Formula	Space group	Case	Method	Remark	Result	measured
WMoSe6	P4/mmm	at 4 GPa	PBEsol	doubtful	density of states within about 0.2 eV of the Fermi level 0.648 states/eV per atom	-
MnRhGe	P-62m, no. 189	-	PBEsol	-	volume 14 Å³/atom	MnRhGe (Ima2): volume = 14.71 Å³/atom (diffraction)